Simulation summary

BLYP gives TiCu2F8 [P-3m1] (remark: doubtful) an enthalpy of formation of -2.35 eV atom⁻¹.

PET-OMat-S (machine-learned potential) predicts that ordered Al1.5Ga0.5S2Se [No. 8] has an enthalpy of formation of -0.92 eV atom⁻¹.

PET-OMat-S (machine-learned potential) gives TiTaIr2 intermetallic [No. 123] an enthalpy of formation of -0.73 eV atom⁻¹.

r2SCAN meta-GGA gives zirconium niobium aluminum carbide (ZrNbAlC) [No. 187] an enthalpy of formation of -0.70 eV atom⁻¹.

r²SCAN+SOC gives ordered Mg0.4Zn0.6S0.2Se0.8 [No. 8] (remark: doubtful: it includes the strain energy of another functional's geometry) an enthalpy of formation of -1.11 eV atom⁻¹.

r2SCAN meta-GGA gives molybdenum cobalt nickel germanide (Mo4CoNi3Ge4) [No. 6] an enthalpy of formation of -0.16 eV atom⁻¹.

PET-OMAD-S+D3(BJ) (machine-learned potential) predicts that a 2D sheet of ZrS2I2 [No. 2] (1 layer) has an enthalpy of formation of -1.16 eV atom⁻¹.

DFT (PBEsol) gives RaBiO2I [No. 63] an enthalpy of formation of -1.88 eV atom⁻¹.

MACE-MPA-0 (machine-learned potential) predicts that zirconium nitride (Zr3N) [No. 163] has an enthalpy of formation of -0.92 eV atom⁻¹.

r²SCAN+rVV10 predicts that yttrium manganese germanide (Y3Mn2Ge7) [No. 65] (remark: doubtful: it includes the strain energy of another functional's geometry) has an enthalpy of formation of -0.48 eV atom⁻¹.

r2SCAN meta-GGA predicts that Nb2RuAl3 intermetallic [No. 194] has an enthalpy of formation of -0.54 eV atom⁻¹.

r2SCAN meta-GGA predicts that barium lead magnesium fluoride (Ba3PbMg2F12) [No. 38] has an enthalpy of formation of -3.85 eV atom⁻¹.

PET-MAD-S 1.6 (machine-learned potential) predicts that cesium potassium arsenide (CsKAs3) [No. 69] has an enthalpy of formation of -0.57 eV atom⁻¹.

PET-OMat-S (machine-learned potential) gives Sr4Pt2Au [R-3m] an enthalpy of formation of -0.71 eV atom⁻¹.

r2SCAN meta-GGA predicts that lithium copper tantalum selenide (LiCu2TaSe4) [No. 111] has an enthalpy of formation of -0.80 eV atom⁻¹.

DFT (PBEsol) gives magnesium copper aluminum germanide (Mg3CuAl3Ge2) [No. 189] an enthalpy of formation of -0.19 eV atom⁻¹.

DFT (PBEsol) predicts that CaCu4Al8 [I4/mmm] has an enthalpy of formation of -0.28 eV atom⁻¹.

DFT (PBEsol) predicts that PdPt3Cu4 intermetallic [No. 229] has an enthalpy of formation of -0.10 eV atom⁻¹.

r²SCAN+SOC gives Hf2PtGa2 [C2/m] (remark: doubtful: it includes the strain energy of another functional's geometry) an enthalpy of formation of -0.78 eV atom⁻¹.

r²SCAN-L gives Hf5W intermetallic [No. 65] an enthalpy of formation of 0.09 eV atom⁻¹.

Experimentally, Ga2S3 (Cc) has a formation enthalpy of -122.8 kcal/mol (298 K). DFT-LDA gives hexagonal Ga2S3 [No. 169] (remark: doubtful: it includes the strain energy of another functional's geometry) an enthalpy of formation of -0.80 eV atom⁻¹.

r2SCAN meta-GGA gives SrInClBr2 [No. 11] an enthalpy of formation of -1.93 eV atom⁻¹.

DFT-LDA predicts that ordered Si0.5Ge0.125Sn0.375 [No. 156] (remark: doubtful: it includes the strain energy of another functional's geometry) has an enthalpy of formation of 0.14 eV atom⁻¹.

In experiments on CaMoO4 (I41/a), the formation enthalpy is -1546 kJ/mol (298 K, Kubaschewski's thermochemical tables). SCAN+rVV10 predicts that calcium molybdenum oxide (CaMoO4) [No. 125] has an enthalpy of formation of -2.81 eV atom⁻¹.

r2SCAN meta-GGA predicts that barium lanthanum sulfide (Ba3LaS4) [No. 13] has an enthalpy of formation of -2.42 eV atom⁻¹.

OFR2 predicts that U2MoWN8 [I4/mmm] has an enthalpy of formation of -0.66 eV atom⁻¹.

HSE06 hybrid DFT predicts that ordered InAs0.25P0.25Sb0.5 [No. 82] has an enthalpy of formation of -0.27 eV atom⁻¹.

PET-OMAD-S (machine-learned potential) gives Ti2ZrMoC4 [R3m] an enthalpy of formation of -0.70 eV atom⁻¹.

DFT (PBEsol) gives Y5Pd4Ga [P4/mmm] an enthalpy of formation of -0.82 eV atom⁻¹.

r2SCAN meta-GGA gives Ti6CrIr5 intermetallic [No. 65] an enthalpy of formation of -0.83 eV atom⁻¹.

AM05 gives Cd2Zn2Hg2S3Se3 [No. 8] an enthalpy of formation of -0.49 eV atom⁻¹.

r2SCAN meta-GGA gives strontium hafnium lead oxide (Sr2HfPbO6) [No. 14] an enthalpy of formation of -2.79 eV atom⁻¹.